DFT results

Co3Si, (100) film, about 8 Å thick, with Fe for the outermost Co
functional: DFT (r2SCAN)
remark: doubtful: the cells may differ in a second way, such as a distortion that only some of them made, so their differences needn't come from the stated change
highest spin magnetic moment among all atomic sites: 2.923 μB

Mg$_2$Pt$_9$Ni in P4/mmm, no. 123, Zn$_\text{Mg}$, substitution level 1/8
functional: DFT (r2SCAN)
remark: doubtful: two programs disagree under PBEsol
highest spin magnetic moment among all atomic sites: 0.931 μB

Ba3Ti2MnO9 in P-3m1, neutral Ba vacancy (site 1 of 2), 45-atom cell
functional: r2SCAN+rVV10
highest spin magnetic moment among all atomic sites: 2.549 μB

Cu$_3$Mo$_2$O$_9$ in P-1, no. 2
functional: vdW-DF
remark: doubtful: the moment doesn't fit the electron count, so bands are partly filled on this k-mesh
highest spin magnetic moment among all atomic sites: 0.295 μB
expt.: Cu3Mo2O9 (monoclinic P2_1/m, P21/m): ordered moment = 0.69 μB (for Cu, 1.6 K, neutron powder diffraction)

KCrS$_2$ in P-3m1, no. 164, (10-10) slab, film thickness 6.2 Å
functional: hybrid DFT (HSE06)
highest spin magnetic moment among all atomic sites: 3.105 μB

KFeMo$_2$O$_8$ in P-3m1, no. 164, Vac$_\text{O}^{×}$ (1-fold site), supercell size: 36 atoms
functional: DFT (r2SCAN)
highest spin magnetic moment among all atomic sites: 3.937 μB

perovskite KNiF$_3$ in Pm-3m, no. 221
functional: DFT (r2SCAN)
highest spin magnetic moment among all atomic sites: 1.702 μB
expt.: ordered moment = 1.9 μB (perovskite, for Ni, neutron diffraction)

BaAgSb, (100) thin film, film thickness ~7 Å, plane indexed on the ordered lattice, Cu replacing the outermost Ag atoms
functional: HISS
highest spin magnetic moment among all atomic sites: 0.032 μB